formula & space group & theory & mean atomic volume [Å3/atom] & experiment \\
\hline
K2HgGeTe4 & I-42m & hybrid DFT (HSE06) & 34.5 & - \\
Ti3Mo3B4 & Amm2 & DFT (r2SCAN) & 11.4 & - \\
LaCdSbO & P4/nmm & DFT (r2SCAN) & 23.1 & - \\
Zn4TeSe3 & R3m, No. 160 & hybrid DFT (HSE06) & 24.6 & - \\
AgSb4Te7 & P-3m1, No. 164 & HSE06+D3 & 28.8 & - \\
Y3AgAl3 & C2/m, No. 12 & DFT (r2SCAN) & 23.7 & - \\
MgZn2S3 & Cc & DFT (r2SCAN) & 20.6 & - \\
SrRu2Ge2 & I4/mmm, No. 139 & DFT (r2SCAN) & 19.3 & - \\
Ca3Zn8Al3 & Immm, No. 71 & DFT (r2SCAN) & 18.5 & - \\
magnetoplumbite-type calcium hexaaluminate & - & r²SCAN+rVV10 & 9.1 & - \\
ScInS3 & R-3, No. 148 & r²SCAN+rVV10 & 21.5 & - \\
CdAlAsSe & R3m, No. 160 & HSE06+D3 & 24.5 & - \\
KSrLaWO6 & P42/nnm, No. 134 & hybrid DFT (HSE06) & 15.1 & - \\
Pd2Ag2Zn & I4/mmm & DFT (r2SCAN) & 15.4 & - \\
Sr3GeN3 & R-3, No. 148 & hybrid DFT (HSE06) & 18.9 & - \\
Ba2ZnO3 & C2/c, No. 15 & r²SCAN+rVV10 & 17.2 & volume = 17.36 Å³/atom (diffraction) \\
LaCu6Si2 & P4/mmm, No. 123 & DFT (r2SCAN) & 14.6 & - \\
NaAgCd2F6 & Pmc21, No. 26 & r²SCAN+rVV10 & 14.0 & - \\
Rb2LaNb2O7 & Cmcm, No. 63 & DFT (r2SCAN) & 15.2 & - \\
TiVGaN & P63mc & DFT (r2SCAN) & 12.3 & - \\
Sc2SnO & Pnma, No. 62 & DFT (r2SCAN) & 19.5 & - \\
BiGeTe3 & P-31m, No. 162 & r²SCAN+D4 & 34.5 & - \\
rhombohedral BiFeO3 & R3c & r²SCANh & 12.4 & volume = 12.36 Å³/atom (296 K, diffraction) \\
La6TbSe8 & Fm-3m, No. 225 & r²SCAN+rVV10 & 29.5 & - \\